Crystal & Space group & Case & Method & Remark & Mean atomic volume [Å^3/atom] & experiment \\
\hline
Sn$_3$SiO$_8$ & P-4m2 & at a pressure of 2.5 GPa & DFT (PBEsol) & - & 12.3 & - \\
W5Mo & Cmmm & - & hybrid DFT (HSE06) & - & 15.7 & - \\
Mg3BN3 & P4/mmm & at 15 GPa & DFT (LDA) & - & 9.4 & Mg3BN3 (P63/mmc) at ambient pressure: volume = 12.46 Å³/atom (diffraction) \\
La$_2$P & I4$_1$/amd & - & DFT (PBEsol) & - & 32.3 & - \\
SnGe$_2$SiO$_8$ & P-4 & - & HISS & - & 17.6 & - \\
dicalcium aluminate (Ca$_2$Al$_2$O$_5$) & Fmmm & - & hybrid DFT (HSE06) & - & 11.4 & - \\
Hf2TiMnAl3 & P6mm & - & WC & doubtful & 16.5 & - \\
scandium monotelluride (ScTe) & P6$_3$/mmc & (0001) in-plane biaxial strain of +1.6% & optB86b-vdW & - & 25.3 & unstrained ScTe (P63/mmc): volume = 24.71 Å³/atom (293 K, diffraction) \\